Calculated properties

Formula	Symmetry	System	Theory	Remark	Result	expt.
W4Si3	P6/mmm	-	r²SCAN	-	density ρ 13.95 g/cm³; E_compound − E_competing phases 364 meV/atom; crystal binding energy relative to isolated atoms 6.39 eV atom⁻¹; density of states at the Fermi level 0.34 per eV per atom	-
PtB	I41md	-	a learned potential, on a structure that the potential relaxed and DFT didn't	-	MLIP-relaxed volume (no DFT relaxation) 11.01 A^3/atom; ΔEf with both energy and relaxation from an ML potential instead of DFT 0.112 eV atom⁻¹; energy relative to competing phases from a machine-learning potential, on a geometry optimized with the potential but not with DFT 263 meV/atom	PtB (P63/mmc): volume 9.91 Å³/atom (diffraction)
LiTcO3	R3c	bands: r2scan, kelvin: 600	r2SCAN+DMFT on the frontier bands at 600 K	-	instantaneous local magnetic moment along one axis from DMFT on the frontier bands 1.57 μ_B	-
TaO2F	P3121	-	r²SCAN	-	density ρ 6.44 g/cm³; E_compound − E_competing phases -41 meV/atom; crystal binding energy relative to isolated atoms 6.91 eV atom⁻¹	-
Ca3ZrO5	Pnma	-	r²SCAN	-	volume per atom 15 A^3/atom	-
Ca4TiO5	C2/m	-	r²SCAN	-	magnetic moment 0.0 μB per atom	-
Ba2La2NbAs5	P21/m	-	r²SCAN	-	E_f -1.4 eV atom⁻¹	-
Ca2ZrCrC2N2	P63/mmc	-	r²SCAN	-	volume per atom 13 A^3/atom	-
TiRu2O6	P42/mnm	-	r2SCAN+U	-	volume per atom 11 A^3/atom	-
Lu2CuFeO5	R3m	-	r2SCAN+U	-	calculated lowest direct bandgap 1.63 eV	-
CaAlSi4N7	P63mc	(0001) surface	r²SCAN	may be polar	surface formation energy 1.8 J/m^2	-
NaMnC	P4/nmm	double counting: fixed, bands: pbesol, kelvin: 600	PBEsol+DMFT at 600 K with a fixed double counting, paramagnetic	-	DMFT-calculated electronic gap of the paramagnet 0.0 eV; effective mass enhancement from dynamical mean-field theory 3.06; Sommerfeld constant per formula unit calculated within DMFT 29.1 mJ/(mol K²); largest long-lived local moment along one axis in paramagnetic DMFT 1.25 μ_B; largest instantaneous local magnetic moment along one axis from DMFT 2.27 μ_B	-
InTa3N6	C2/m	NM calculation	r²SCAN	-	density ρ 9.24 g/cm³; crystal binding energy relative to isolated atoms 6.45 eV atom⁻¹	-
ordered Ge0.5Si0.5Se2	Pmna	-	r2SCAN+rVV10	-	magnetic moment 0.0 μB per atom	-
NiO	P63/mmc	transition: Néel	r2SCAN+U fit to orders, Monte Carlo	-	Néel point from a spin-model fit to magnetic orders 306 K	NiO (Fm-3m): Néel temperature 520 K (approximate)
La2VTe5	P1	-	r2SCAN+rVV10	-	largest site-resolved magnetic moment 2.31 μ_B; μ0M 0.00 T; unsigned degree of spin polarisation at EF 0.00 %; ferromagnetic stabilization energy relative to the lowest competing magnetic order -20 meV per magnetic atom	-
Al5As4P	I-4	-	r2SCAN+rVV10	-	density ρ 3.48 g/cm³; E_compound − E_competing phases 2 meV/atom; crystal binding energy relative to isolated atoms 4.08 eV atom⁻¹	-
FeNbO2F4	Pc	-	r2SCAN+U+rVV10	-	E_f -2.9 eV atom⁻¹	-
Ga5Ge2	Cm	-	r²SCAN	-	E_f 0.0 eV atom⁻¹	-
VTlH	Pmm2	-	r²SCAN	-	E_f -0.1 eV atom⁻¹	-
Au5VO4	I-4m2	-	r2SCAN+U	-	magnetic moment 0.2 μB per atom	-
V3Se5	P63/mmc	-	r2SCAN+rVV10	the magnetic order is undecided	magnetic moment 0.6 μB per atom	-
In4WO5	P21	-	r²SCAN	-	density ρ 7.15 g/cm³; E_compound − E_competing phases 69 meV/atom; crystal binding energy relative to isolated atoms 4.67 eV atom⁻¹; density of states at the Fermi level 0.07 per eV per atom	-
MnGeO4	Pmmm	-	r²SCAN	-	largest site-resolved magnetic moment 2.43 μ_B; μ0M 0.00 T; ferromagnetic stabilization energy relative to the lowest competing magnetic order -28 meV per magnetic atom	-